Relaxed structures from a DFT study of Si on O's site in GeO2 (P3121)

They can include metastable forms and reference structures, such as a clean host or a free molecule. Learned potentials proposed many of the starting structures, and made any amorphous part.

A periodic cell (Ge24O47Si, charge +2), relaxed in HSE06 with forces of up to 0.25 eV/Å left:
72
Lattice="-4.9875 -8.6387 0 -9.9751 0 0 0 0 -11.3487" pbc="T T T"
Ge -3.656 -6.276 -11.336
Ge -1.17 -1.835 -11.203
O -9.288 -4.771 -10.83
O -4.134 -4.698 -10.843
O -6.809 -0.425 -10.833
O -1.714 -0.34 -10.467
O -6.331 -3.075 -10.084
O -8.906 -7.361 -9.982
O -11.282 -3.018 -9.938
O -13.792 -7.347 -9.726
Ge -10.272 -4.339 -9.464
Ge -5.218 -4.269 -9.54
Ge -7.593 -0.094 -9.35
Ge -7.954 -8.626 -9.263
O -5.831 -5.855 -9.039
O -3.977 -1.384 -8.991
O -11.349 -5.58 -8.876
O -8.751 -1.25 -8.811
Si -4.844 -6.943 -8.362
O -9.241 -3.948 -8.1
O -4.353 -3.919 -8.083
O -11.581 -8.226 -8.047
Ge -3.744 -2.389 -7.583
Ge -11.088 -6.632 -7.517
Ge -8.607 -2.448 -7.534
Ge -6.719 -7.879 -7.23
O -13.767 -6.598 -7.229
O -2.049 -2.547 -7.178
O -9.417 -6.836 -7.106
O -6.969 -2.661 -7.03
O -7.01 -6.444 -6.238
O -9.521 -1.768 -6.208
O -4.506 -1.7 -6.185
O -11.654 -5.998 -5.973
Ge -11.156 -2.076 -5.753
Ge -8.661 -6.236 -5.657
Ge -13.343 -6.138 -5.574
Ge -6.139 -1.975 -5.648
O -1.827 -0.394 -5.476
O -6.833 -0.462 -5.178
O -4.148 -4.67 -5.127
O -9.148 -4.692 -5.048
O -13.766 -7.335 -4.395
O -11.328 -3.057 -4.354
O -8.861 -7.378 -4.346
O -6.231 -3.035 -4.28
Ge -7.745 -8.609 -3.897
Ge -7.805 -0.027 -3.804
Ge -10.266 -4.319 -3.738
Ge -5.163 -4.29 -3.747
O -3.65 -1.357 -3.388
O -8.894 -1.26 -3.253
O -11.325 -5.596 -3.204
O -6.174 -5.61 -3.248
O -6.676 -8.221 -2.59
O -11.787 -8.251 -2.444
O -4.187 -3.866 -2.369
O -9.395 -3.83 -2.327
Ge -11.148 -6.74 -1.894
Ge -6.149 -6.705 -1.905
Ge -3.606 -2.293 -1.905
Ge -8.757 -2.289 -1.847
O -9.496 -6.942 -1.419
O -7.091 -2.564 -1.424
O -2 -2.392 -1.28
O -4.557 -7.033 -1.241
O -4.567 -1.631 -0.607
O -7.033 -6.116 -0.526
O -11.973 -6.236 -0.42
O -9.512 -1.613 -0.424
Ge -6.186 -1.952 -0.089
Ge -8.685 -6.311 -0.012

A periodic cell (Ge24O47Si, charge +3, net moment 1 μB), relaxed in DD-RSH-CAM with forces of up to 0.15 eV/Å left:
72
Lattice="-4.9875 -8.6387 0 -9.9751 0 0 0 0 -11.3487" pbc="T T T"
Ge -11.095 -1.97 -11.318
O -4.766 -4.867 -11.158
Ge -6.009 -1.763 -11.186
Ge -6.458 -4.584 -11.009
O -9.245 -4.814 -10.839
O -1.652 -0.422 -10.824
O -6.78 -0.324 -10.803
O -8.712 -7.397 -10.088
O -13.717 -7.183 -9.979
O -11.166 -3.008 -9.944
O -5.999 -2.881 -9.791
Ge -7.55 -8.507 -9.474
Ge -12.715 -8.447 -9.424
Ge -10.167 -4.301 -9.45
O -8.621 -1.182 -8.902
O -11.159 -5.526 -8.811
O -3.487 -1.103 -8.754
O -6.482 -7.691 -8.431
O -5.856 -4.918 -8.308
O -8.967 -3.835 -8.286
Si -5.633 -3.355 -8.256
O -11.648 -8.121 -8.132
Ge -8.568 -2.314 -7.638
Ge -11.004 -6.651 -7.514
Ge -3.62 -2.259 -7.489
Ge -5.938 -6.442 -7.43
O -6.741 -2.572 -7.207
O -9.358 -6.842 -7.087
O -4.359 -6.883 -6.96
O -2.046 -2.722 -6.946
O -9.416 -1.87 -6.242
O -11.837 -6.182 -6.085
O -6.9 -6.094 -6.068
O -4.39 -1.519 -6.088
Ge -8.551 -6.327 -5.659
Ge -11.049 -2.079 -5.661
Ge -13.453 -6.4 -5.562
Ge -5.956 -1.908 -5.569
O -6.866 -0.557 -5.152
O -1.686 -0.552 -5.168
O -4.086 -4.864 -5.069
O -9.151 -4.828 -5.087
O -6.148 -3.165 -4.452
O -8.746 -7.477 -4.403
O -13.722 -7.507 -4.259
O -11.031 -3.029 -4.239
Ge -2.761 -0.125 -3.893
Ge -5.125 -4.39 -3.799
Ge -10.121 -4.394 -3.746
Ge -7.724 -0.141 -3.704
O -11.251 -5.597 -3.273
O -6.183 -5.632 -3.253
O -3.737 -1.407 -3.303
O -8.398 -1.584 -3.07
O -6.878 -8.267 -2.477
O -11.749 -8.229 -2.408
O -4.314 -3.867 -2.378
O -9.135 -4.082 -2.336
Ge -6.143 -6.817 -2.039
Ge -11.259 -6.66 -1.939
Ge -3.609 -2.379 -1.895
Ge -8.555 -2.607 -1.716
O -9.653 -6.958 -1.393
O -4.633 -7.148 -1.335
O -2.03 -2.603 -1.284
O -6.982 -2.991 -0.766
O -7.137 -6.018 -0.699
O -12.178 -5.985 -0.641
O -4.507 -1.661 -0.58
O -9.448 -1.864 -0.478
Ge -8.812 -6.367 -0.071
Ge -3.797 -6.289 -0.096
